triclinic GdIn16CrAs6Se36 (space group P1) by r²SCAN+rVV10 => formation energy from the elements -0.56 eV atom⁻¹
tetragonal Ta16Ru7 (001) (space group I4/mmm) by r2SCAN => molecular H2 adsorption energy (DFT, r2SCAN) -0.70 eV
orthorhombic NaTlTa2O7 (space group Imma) by r²SCAN+rVV10 => average volume per atom 12.8 Å3/atom
orthorhombic TiTa3Si2 (space group Cmmm) by r2SCAN => bulk modulus B0 209 GPa
rhombohedral ZrSnO3 (space group R-3) by HSE06 => computed energy gap 3.17 eV
orthorhombic ScRhB2 (space group Pnma) by r2SCAN => average volume per atom 11.3 Å3/atom
rhombohedral BaCa7N4Br4 (space group R3m) by r2SCAN => G 33 GPa, elastic modulus (E) 82 GPa
orthorhombic Sc2Ti19Al39 (001) (space group Pmmm) by r2SCAN => surface energy per unit area 1.43 J/m²
orthorhombic Lu3NbO7 (space group C222_1) by HSE06 => computed smallest direct gap 4.47 eV [measured: Lu3NbO7 (alloy, Fm-3m): band gap = 3.8 eV (absorption edge in optical transmission)]
tetragonal Ba2Pt4CuSb3 (space group P-4m2) by r2SCAN => computed energy gap 0.00 eV
orthorhombic MgAu2SnO4 (space group Pnnm) by the study of doping limits (r²SCAN, against HSE06's band edges) => n-type doping limit (E_CBM − EF) 1.07 eV, Fermi-level limit for hole doping, measured upward from the top of the valence band -1.25 eV
monoclinic Ac2Si2S7 (space group P2_1/c) by r2SCAN => formation energy from the elements -1.64 eV atom⁻¹